{"compound": "YCl3", "space_group": "No. 176", "method": "PBEsol", "average volume per atom [Å³/atom]": 23.0, "measured": "YCl3 (C2/m): volume = 31.05 Å³/atom (diffraction)"}
{"compound": "In3P2As", "space_group": "No. 44", "method": "GFN1-xTB (tight binding)", "average volume per atom [Å³/atom]": 27.0}
{"compound": "Al3PAs2", "space_group": "No. 186", "method": "PET-OMat-S+D3(BJ) (machine-learned potential)", "average volume per atom [Å³/atom]": 21.9}
{"compound": "rock-salt TlBr", "space_group": "Fm-3m", "method": "MACE-MPA-0 (machine-learned potential)", "average volume per atom [Å³/atom]": 38.8, "measured": "TlBr (Pm-3m): volume = 31.52 Å³/atom (diffraction)"}
{"compound": "CuPbTe2", "space_group": "No. 123", "method": "MACE-MPA-0 (machine-learned potential)", "average volume per atom [Å³/atom]": 29.0}
{"compound": "Ga2AlAs3", "space_group": "I-4m2", "system": "+3% biaxial strain in the (001) plane", "method": "r2SCAN", "average volume per atom [Å³/atom]": 23.6}
{"compound": "ordered Ge0.5Si0.5O2", "space_group": "No. 65", "method": "WC", "average volume per atom [Å³/atom]": 8.6}
{"compound": "Co2NiSi6", "space_group": "I4/mmm", "system": "+1.2% biaxial strain in the (001) plane", "method": "r2SCAN", "average volume per atom [Å³/atom]": 12.7}
{"compound": "ordered AlSe0.75S0.25", "space_group": "No. 156", "method": "rev-vdW-DF2", "average volume per atom [Å³/atom]": 24.3}
{"compound": "ordered Ta0.5Nb0.5P", "space_group": "No. 51", "method": "r2SCAN+SOC", "average volume per atom [Å³/atom]": 16.1}
{"compound": "ordered Si0.625Ge0.375", "space_group": "No. 215", "system": "-0.75% uniaxial strain along [110]", "method": "PBEsol", "average volume per atom [Å³/atom]": 21.0}
{"compound": "ScBe5", "space_group": "No. 191", "method": "PBE", "average volume per atom [Å³/atom]": 10.4}
{"compound": "ordered Ba0.5Sr0.5Hf0.5Ti0.5O3", "space_group": "No. 216", "system": "-2.25% biaxial strain in the (001) plane", "method": "WC", "average volume per atom [Å³/atom]": 12.8}
{"compound": "L12 Pd3Fe", "space_group": "Pm-3m", "method": "EAM (force field)", "average volume per atom [Å³/atom]": 14.0}
{"compound": "Hf4N4SO", "space_group": "Cm", "method": "SevenNet-0+D3(BJ) (machine-learned potential)", "average volume per atom [Å³/atom]": 19.9}
{"compound": "NaN3", "space_group": "No. 12", "system": "at 1.5 GPa", "method": "PBEsol", "average volume per atom [Å³/atom]": 13.3}